Computed values

Within r2SCAN, B2 ScPt (Pm$\bar{3}$m) is found to have a ΔH$_f$ of -1.30 eV atom⁻¹. As measured, ScPt (Pm-3m) has a formation enthalpy of -209.6 kJ/mol.

Within r²SCAN+U, NdNiO$_3$ (Pnma) is found to have a ΔH$_f$ of -2.44 eV atom⁻¹.

Sc$_2$Ta$_3$Ge$_4$ (Pnma) was studied in r2SCAN, where its ΔH$_f$ equals -0.69 eV atom⁻¹.

Within LDA, Ir$_2$Pd (P$\bar{3}$m1) is found to have a ΔH$_f$ of 0.01 eV atom⁻¹.

Ca$_3$PbSnAs$_2$Se$_2$ (R$\bar{3}$m) was studied in r²SCAN+rVV10, where its ΔH$_f$ equals -1.38 eV atom⁻¹.

Within r²SCAN+U+rVV10, Cu3PO4 (Pmn21) is found to have a ΔH$_f$ of -1.39 eV atom⁻¹.

Within r²SCAN+rVV10, berlinite (AlPO$_4$) is found to have a ΔH$_f$ of -2.90 eV atom⁻¹. In the lab, AlPO4 (P3121) shows a formation enthalpy of -1734 kJ/mol (berlinite, hexagonal, 298 K).

Within r2SCAN, TlHf$_2$S$_4$ (P2$_1$/m) is found to have a ΔH$_f$ of -1.56 eV atom⁻¹.

Within r2SCAN, Mn$_2$Pd$_9$Br (P$\bar{4}$m2) is found to have a ΔH$_f$ of -0.25 eV atom⁻¹.

Ta$_5$C$_4$H (I4/m) was studied in r2SCAN, where its ΔH$_f$ equals -0.63 eV atom⁻¹.

ScTi$_3$N$_4$ (Cmmm) was studied in r2SCAN, where its ΔH$_f$ equals -2.00 eV atom⁻¹.

Within r2SCAN, Ca$_2$Ni$_9$Zn$_8$ (R$\bar{3}$m) is found to have a ΔH$_f$ of -0.25 eV atom⁻¹.

Ba$_8$Ti$_6$O$_{19}$(O$_2$) (Pm) was studied in r²SCAN+U+rVV10, where its ΔH$_f$ equals -3.29 eV atom⁻¹.

Within r2SCAN, Zn$_5$Ga$_{10}$Ge$_5$As$_6$P$_{14}$ (P1) is found to have a ΔH$_f$ of -0.38 eV atom⁻¹.

Within r2SCAN, KCaInI$_4$ (Pnma) is found to have a ΔH$_f$ of -1.42 eV atom⁻¹.

BiNb3O9 (P21) (no spin) was studied in r2SCAN, where its ΔH$_f$ equals -2.61 eV atom⁻¹.

Within r²SCAN+U, 2H-SrNiO$_3$ is found to have a ΔH$_f$ of -1.85 eV atom⁻¹.

Within r2SCAN, Co$_2$Ni$_3$Te (P6$_3$/m) is found to have a ΔH$_f$ of -0.01 eV atom⁻¹.

Within r2SCAN, BaThAs$_2$ (P6$_3$/mmc) is found to have a ΔH$_f$ of -1.59 eV atom⁻¹.

BiInO3 (Pnma) was studied in r2SCAN, where its ΔH$_f$ equals -1.53 eV atom⁻¹.

Within r²SCAN+rVV10, Li2TeO4 (P21/c) is found to have a ΔH$_f$ of -1.71 eV atom⁻¹.

CuTaO$_3$ (C2/m) was studied in HSE06, where its ΔH$_f$ equals -2.20 eV atom⁻¹.

LiBa$_2$IrO$_6$ (Fm$\bar{3}$m) was studied in r2SCAN, where its ΔH$_f$ equals -2.03 eV atom⁻¹.

NbNiAl (F$\bar{4}$3m) was studied in r2SCAN, where its ΔH$_f$ equals -0.40 eV atom⁻¹.

AlW$_2$O$_6$ (P4$_2$/mnm) was studied in r2SCAN, where its ΔH$_f$ equals -2.48 eV atom⁻¹.

Within r²SCAN+rVV10, SrPbF4 (P4/mmm) is found to have a ΔH$_f$ of -3.43 eV atom⁻¹.

Within r2SCAN, Ca$_3$Al$_2$O$_6$ (I4/mmm) is found to have a ΔH$_f$ of -3.25 eV atom⁻¹. Measurements on Ca3Al2O6 (Pa-3) find a formation enthalpy of -3600 kJ/mol, or -3.392 eV/atom (298 K).

AgMgBeAlTe$_4$ (Pc) was studied in r²SCAN+rVV10, where its ΔH$_f$ equals -0.55 eV atom⁻¹.

Within r2SCAN, BaHf(PO4)2 (C2/m) is found to have a ΔH$_f$ of -3.10 eV atom⁻¹.

TaW$_8$ (P$\bar{3}$m1) was studied in r2SCAN, where its ΔH$_f$ equals -0.05 eV atom⁻¹.

Within r2SCAN, Al3C4 (P63/mmc) is found to have a ΔH$_f$ of 0.12 eV atom⁻¹.

Within r²SCAN+rVV10, BaAl$_2$As$_2$ (P2$_1$/c) is found to have a ΔH$_f$ of -0.87 eV atom⁻¹.